Formula & Space group & Case & Functional & Remark & Result & measured \\
\hline
AlCoIrTi & F-43m, no. 216 & - & DFT (PBEsol) & without LO-TO splitting & highest-frequency Γ mode without LO–TO splitting 332 cm-1 & - \\
fcc argon & - & - & HSE06+D3 & - & theoretical electronic band gap 10.16 eV & band gap = 14.15 eV \\
Ag3NO3Se & R3c & +1.5% uniaxial strain along [1-100] & DFT (r2SCAN) & - & mean atomic volume 14.9 A^3/atom & - \\
wolframite-type manganese(II) molybdate & - & - & hybrid DFT (HSE06) & - & largest single-site spin moment (m_max) 4.509 Bohr magnetons & - \\
Bi4Cd5Sr & P-3m1, no. 164 & +1% [11-20] uniaxial strain, lateral dimensions fixed & DFT (PBEsol) & - & near-Fermi-level density of states (DOS, window half-width ≈ 0.2 eV) 0.277 states/eV per atom; E_strain 0.282 meV/atom; stress along the uniaxial loading direction (positive for tension) 0.540 GPa & - \\
RhCr5 & P4/mmm, no. 123 & - & MS2 & doubtful: it includes the strain energy of another functional's geometry & E_f 0.34 eV atom⁻¹ & - \\
carbon dioxide & C2/c, no. 15 & at 6 GPa & SevenNet-l3i5+D3(BJ) (machine-learned potential) & - & mean atomic volume 10.8 A^3/atom & CO2 (Pa-3) at ambient pressure: volume = 14.82 Å³/atom (150 K, diffraction) \\
Zn3Pb4Te7 & R3m, no. 160 & - & DFT (PBEsol) & - & near-Fermi-level density of states (DOS, window half-width ≈ 0.4 eV) 0.204 states/eV per atom & - \\
antiperovskite SnBa3O & - & +3% (001) biaxial strain & r²SCANh+SOC & - & theoretical direct band gap 0.332 eV; E_strain 15.62 meV/atom; ⟨σ∥⟩ (tension positive) 2.312 GPa & - \\
CuPt5Co4 & P4/mmm, no. 123 & +2% (001) biaxial strain & DFT (LDA) & - & mean atomic volume 12.9 A^3/atom & - \\
thiourea (CH4N2S) & Pnma & at 3 GPa & r²SCAN+D4 & - & mean atomic volume 9.0 A^3/atom & CH4N2S (Pnma) at ambient pressure: volume = 11.27 Å³/atom (diffraction) \\
Co2LiSi & Fm-3m & - & DFT (LDA) & - & E_f -0.53 eV atom⁻¹ & - \\